First-principles data

Q: What does PW91 give for a film, in (010) orientation, of TaW (roughly 9 Å in thickness, a {110} face of the cubic parent, outermost tantalum substituted with niobium)?
A: The vacuum work function is 4.7 eV.

Task: estimate the PBE+D3(BJ) result for Hf3SnSe8 (P-3m1, No. 164).
Answer: average volume per atom 25 Å³/atom

Q: What does PBEsol give for the (010) facet of Ge2Sb2Te5 (Cm, No. 8) (slab thickness = 6.0 Å)?
A: The mean distance to the closest neighbouring atom is 2.729 angstrom, the vertical distance between the film's topmost and bottommost nuclei is 3.596 angstrom and the minimum distance between any two atoms is 2.678 angstrom.

Task: estimate the PBE result for a film, in (111) orientation, of Pt (approximately 9 Å thick).
Answer: lattice parameter a 2.805 angstrom, mean distance to the closest neighbouring atom 2.798 angstrom and height difference Δz between the highest and lowest atoms 6.886 angstrom

Task: estimate the PBE result for the (11-20) facet of WSiC2 (R3m, No. 160) (slab thickness = 4.7 Å).
Answer: mean distance to the closest neighbouring atom 1.877 angstrom, vertical distance between the film's topmost and bottommost nuclei 3.289 angstrom and minimum distance between any two atoms 1.807 angstrom

Task: estimate the PBE result for the (001) surface of rock-salt YBi (Fm-3m) (12.7 Å film).
Answer: vacuum work function 4.0 eV

Q: What does r2SCAN give for the neutral N_i defect in HfTiMo2Si4 (Pm, No. 6) (32-site supercell)?
A: The electronic density of states near the Fermi level (within about 0.4 eV) is 0.502 states/eV per atom.

Q: What does PBEsol give for Al2InGaO6 (R3, No. 146)?
A: The average electron effective mass is 0.31 mₑ.

Task: estimate the r2SCAN result for VW3Ge2Si6 (C2/m, No. 12).
Answer: electronic density of states near the Fermi level (within about 0.4 eV) 0.244 states/eV per atom

Task: estimate the PBEsol+D3(BJ) result for Cu substituting for Mg (site 2 of 2) in Mg2GeSiO6 (R3) (1 in 8).
Answer: cell spin magnetic moment 1 Bohr magnetons and maximum atom-resolved spin moment 0.631 Bohr magnetons

Task: estimate the PET-MAD-S 1.6 (machine-learned potential) result for the (10-10) facet of AgAl (R-3m, No. 166) (slab thickness = 6.7 Å).
Answer: surface energy per unit area 1.0 J/m²

Q: What does PBE+D3(BJ) give for a sheet of MoTe2 (P21/m) (2 layers)?
A: The vacuum work function is 4.4 eV.
Measurements on MoTe2 (1T' (monoclinic), P21/m) find a work function of 4.5 eV (film, UPS).

Task: estimate the HSE06 result for a nanosheet of Pd2TeSe2S (remark: doubtful: it includes the strain energy of another functional's geometry).
Answer: alloy formation energy referenced to the corresponding Pd2TeSe3 and Pd2TeS3 sheets 10.15 meV per atom

Q: What does LDA give for a nanosheet of BiSbTe3 (R3m, No. 160) (2L)?
A: The average electron effective mass is 0.08 mₑ.

Task: estimate the MACE-MPA-0 (machine-learned potential) result for PdNiGeSi (Pmn21, No. 31).
Answer: Hill shear modulus 55.33 GPa, Hill-averaged Young's modulus 146.4 GPa, isotropic Poisson ratio (VRH) 0.323, longitudinal sound speed in the polycrystalline material 5.230 km s⁻¹, transverse sound velocity vt of the polycrystalline aggregate 2.675 km s⁻¹ and Debye temperature from elastic constants 367.8 K

Task: estimate the PET-OMat-S (machine-learned potential) result for Pb4TeSSe2 (I4/mmm, No. 139).
Answer: average volume per atom 31 Å³/atom

Task: estimate the r2SCAN result for the (100) surface of Li3PS2Se2 (P-421m) (9.2 Å film) (remark: doubtful: it includes the strain energy of another functional's geometry).
Answer: surface energy per unit area 0.3 J/m²

Task: estimate the PBEsol result for a (11-20) film of GaAl2Sb3 (about 9 Å thick ({110} on the underlying cubic axes)).
Answer: EA 4.2 eV

Task: estimate the PBEsol result for the neutral V_Cr defect in spinel CoCr2O4 (28-atom simulation cell, with respect to the elemental phases).
Answer: defect formation energy 2.6 eV

Q: What does LDA give for Sn3Ge6Se2S4Te3 (Cm, No. 8) (remark: doubtful: it includes the strain energy of another functional's geometry)?
A: The formation enthalpy is -0.2 eV atom⁻¹.

Q: What does PBE give for the (111) facet of cubic Mg2Sn (slab thickness = 15.6 Å) (remark: doubtful: it includes the strain energy of another functional's geometry)?
A: The surface energy per unit area is 0.4 J/m².

Q: What does r2SCAN give for the neutral H_i defect in willemite-II Si3N4 (28-atom host supercell, N-rich regime) (remark: doubtful: it includes the strain energy of another functional's geometry)?
A: The defect formation energy is 3.8 eV.

Task: estimate the LDA result for the (0001) facet of alpha-Co (P63/mmc, No. 194) (slab thickness = 5.9 Å).
Answer: electronic density of states near the Fermi level (within about 0.2 eV) 1.206 states/eV per atom, spin polarisation near the Fermi level -69.49 % and maximum atom-resolved spin moment 1.632 Bohr magnetons

Q: What does vdW-DF give for the (11-20) facet of NiCo2SiGe (P-6m2, No. 187) (slab thickness = 3.8 Å) (remark: doubtful: it includes the strain energy of another functional's geometry)?
A: The surface energy per unit area is 1.4 J/m².

Task: estimate the PBEsol result for HfTiO4 (C2/m, No. 12).
Answer: average volume per atom 13 Å³/atom

Task: estimate the PBEsol result for a neutral O vacancy (next to 3 Sn) in Sn3SiO8 (Cmmm) (24-atom cell).
Answer: average outward movement of the atoms coordinating the defect site -0.105 angstrom and greatest distance moved by any host atom 0.185 angstrom

Task: estimate the LDA result for the (10-10) facet of ZrSiC2 (P63mc, No. 186) (slab thickness = 14.2 Å) (remark: doubtful: it includes the strain energy of another functional's geometry).
Answer: surface energy per unit area 1.2 J/m²

Q: What does RPBE give for the (100) surface of In2TeS (Pmn21) (8.4 Å film)?
A: The IP is 5.3 eV.

Task: estimate the PBE+D3 result for the (11-20) facet of HgZnSeTe (R3m, No. 160) (slab thickness = 4.3 Å).
Answer: calculated VBM–CBM gap 1.6 eV

Task: estimate the PBE+D3(BJ) result for TiSnS4 (P2/m, No. 10).
Answer: average volume per atom 20 Å³/atom

Q: What does PBE give for a nanosheet of AlIn2GaSe4?
A: The average electron effective mass is 0.19 mₑ.

Task: estimate the PBE result for TiMo (Cmmm, No. 65) (remark: doubtful: it includes the strain energy of another functional's geometry).
Answer: formation enthalpy -0.1 eV atom⁻¹